{"compound": "orthorhombic Nb3GaC", "space_group": "Cmcm", "method": "DFT (r2SCAN)", "heat of formation [eV/atom]": -0.6}
{"compound": "cryolite-type Na3CuF6", "space_group": "P21/c", "method": "r2SCAN+U", "B0 [GPa]": 55}
{"compound": "rhombohedral GeAs2Te4", "space_group": "R-3m", "method": "DFT (r2SCAN)", "magnetization M [μB/atom]": 0.0}
{"compound": "zinc blende BAs", "method": "AFQMC on the volume (with the RPA's size correction)", "AFQMC bulk modulus [GPa]": 147.4, "AFQMC equilibrium volume [A^3/atom]": 13.64, "relative AFQMC correction to the equilibrium volume [%]": -0.3, "experiment": "bulk modulus 148 GPa (zinc blende), volume 13.63 Å³/atom (diffraction)"}
{"compound": "rhombohedral SrLa4H10", "space_group": "R-3m", "method": "derived from the RPA on the volume (on r2SCAN's orbitals)", "RPA mass density [g/cc]": 4.797}
{"compound": "V2O3(SO4)2", "space_group": "C2/c", "method": "r2SCAN+rVV10", "mean atomic volume [A^3/atom]": 12, "experiment": "V2O3(SO4)2 (P21/c): volume 13.47 Å³/atom (diffraction)"}
{"compound": "cubic Nb3Co2Si", "space_group": "Fd-3m", "method": "DFT (r2SCAN)", "density ρ [g/cc]": 8.16, "energy relative to the most stable decomposition products [meV atom⁻¹]": 64, "cohesion energy [eV/atom]": 5.91, "DOS at the Fermi level [per eV per atom]": 0.75}
{"compound": "monoclinic Y3HfN4", "space_group": "C2/m", "system": "(1 0 1) surface plane", "method": "DFT (r2SCAN)", "E_vac − EF [eV]": 1.7}
{"compound": "hexagonal TiVGeC", "space_group": "P63mc", "method": "DFT (r2SCAN)", "centroid of the occupied vanadium d states [eV]": -2.62}
{"compound": "monoclinic Cu11Mn13O32", "space_group": "C2/m", "method": "r2SCAN+U", "B0 [GPa]": 163}
{"compound": "hexagonal Ti2SnN", "space_group": "P63/mmc", "method": "DFT (r2SCAN)", "magnetization M [μB/atom]": 0.0}
{"compound": "Heusler Fe2MnAl", "space_group": "Fm-3m", "system": "(2 1 0) surface plane", "method": "DFT (r2SCAN)", "γ_surf [J/m²]": 1.9}
{"compound": "rhombohedral K2SrBe2F8", "space_group": "R-3m", "method": "hybrid DFT (HSE06)", "theoretical Eg (direct) [eV]": 9.77}
{"compound": "tetragonal MgAs2", "space_group": "I4122", "method": "DFT (r2SCAN)", "B0 [GPa]": 43}
{"compound": "tetragonal DyScSb", "space_group": "P4/nmm", "method": "DFT (r2SCAN)", "density ρ [g/cc]": 7.14, "energy relative to the most stable decomposition products [meV atom⁻¹]": -64, "DOS at the Fermi level [per eV per atom]": 0.629}
{"compound": "AgCuI2", "space_group": "I-42d", "system": "(103) surface", "method": "r2SCAN+rVV10", "γ_surf [J/m²]": 0.3}